Computed values

Ga (Cmce, No. 64), (010)-oriented surface, 11.6 Å film / DFT (PBE) / work function: 4.4 eV [experiment: Ga (Cmce): work function = 4.28 eV (clean surface in vacuum)]
Ti2C (Fd-3m), (001) surface, 8.6 Å film / DFT (PBE) / work function: 3.8 eV
CuO, (101)-oriented slab, about 8 Å thick, with Se for the outermost O / DFT (PBEsol) / work function: 5.0 eV
ZrTiCS (R3m, No. 160), (11-20)-oriented surface, 8.4 Å film / RPBE / work function: 3.3 eV
Li2CuO2 (Immm, No. 71), (010)-oriented surface, 7.4 Å film / DFT (PBE) / work function: 3.3 eV
NiAg2Al3 (P4/mmm, No. 123), (110)-oriented surface, 8.4 Å film / DFT-LDA / work function: 4.6 eV
NbMoS4 (C2/m, No. 12), free-standing 2D crystal, 2 layers / r2SCAN+rVV10 / work function: 6.2 eV
TiGeSi (F222, No. 22), (110)-oriented surface, 8.5 Å film / DFT (PBE) / work function: 4.0 eV
MoNi3 (Pmmn, No. 59), (100)-oriented surface, 8.5 Å film / r2SCAN meta-GGA / work function: 5.0 eV
hexagonal NiS, (11-20)-oriented surface, 6.8 Å film / DFT-LDA / work function: 5.3 eV
Au (Fm-3m, No. 225), (111)-oriented surface, 18.8 Å film / DFT (PBE) / work function: 5.1 eV [experiment: work function = 5.31 eV ((111) face)]
Mg2Sc (P63/mmc, No. 194), (10-10)-oriented surface, 11.1 Å film / AM05 / work function: 2.8 eV